DFT results

DFT-PBE run on Al2CS (space group R3m) (remark: doubtful) finished: hole mass (harmonic mean over directions) = 0.482 m_e
DFT-r2SCAN run on Cu2GaAlO4 (space group P-3m1) (remark: doubtful) finished: hole mass (harmonic mean over directions) = 6.629 m_e
DFT-PBE run on InGaAl2O6 (space group Cm), -0.5% uniaxial strain along [100] (remark: doubtful) finished: hole mass (harmonic mean over directions) = 4.103 m_e
DFT (LDA) run on fluorite HfO2 finished: hole mass (harmonic mean over directions) = 0.705 m_e, shear modulus (Hill average) = 125.5 GPa, Young's modulus (Hill average) = 329.0 GPa, elastic constant C11 = 617.8 GPa, elastic constant C12 = 124.8 GPa [experimental value: HfO2 (P21/c): shear modulus = 109.2 GPa (powder, sonic resonance at room temperature), Young's modulus = 283.6 GPa (powder, sonic resonance at room temperature)]
DFT-PBE run on Ga5P4As (space group R3m) finished: hole mass (harmonic mean over directions) = 0.178 m_e
DFT-PBEsol run on K4Cl3Br (space group R-3m), biaxially strained by +3% in the (0001) plane finished: hole mass (harmonic mean over directions) = 2.363 m_e, energy relative to the unstrained cell = 4.178 meV/atom, mean in-plane stress, positive in tension = 0.688 GPa
GLLB-SC run on Cs2HgS2 (space group Pbam) finished: hole mass (harmonic mean over directions) = 3.472 m_e
r2SCAN+rVV10 run on Al4PAsSb2 (space group Cm) finished: hole mass (harmonic mean over directions) = 0.251 m_e
r2SCAN+D3(BJ) run on Hf4PtS2Se8 (space group P3m1) finished: hole mass (harmonic mean over directions) = 1.638 m_e
DFT-r2SCAN run on CsPbI2Br perovskite (space group P4/mmm) finished: hole mass (harmonic mean over directions) = 0.162 m_e
DFT-r2SCAN run on In5ScN6 (space group P31m), at the lattice parameters of In5AlN6 finished: hole mass (harmonic mean over directions) = 0.438 m_e, shear modulus (Hill average) = 49.09 GPa, Young's modulus (Hill average) = 134.9 GPa, elastic constant C11 = 251.6 GPa, elastic constant C12 = 155.1 GPa
DFT-r2SCAN run on Pb3ZrTi2O9 (space group Cmmm), 2 GPa (remark: doubtful) finished: hole mass (harmonic mean over directions) = 0.501 m_e
DFT-PBE run on HfTi3O8 (space group C2/m), uniaxially strained by +0.75% along [001] finished: hole mass (harmonic mean over directions) = 3.240 m_e, energy relative to the unstrained cell = 0.279 meV/atom, uniaxial stress, positive in tension = 1.096 GPa
PBE+D3 run on Al3As2Sb (space group P3m1) finished: hole mass (harmonic mean over directions) = 0.228 m_e
TASK run on GaAl2As3 (space group I-4m2), -1% uniaxial strain along [001] finished: hole mass (harmonic mean over directions) = 0.252 m_e
DFT-PBEsol run on pyrophanite (MnTiO3) (space group R-3), -3% biaxial strain in the (0001) plane finished: hole mass (harmonic mean over directions) = 1.684 m_e, largest spin moment on one atom = 4.068 μB, energy relative to the unstrained cell = 21.41 meV/atom, mean in-plane stress, positive in tension = -10.59 GPa [experimental value: unstrained MnTiO3 (R-3): ordered moment = 4.6 μB (for Mn, neutron diffraction)]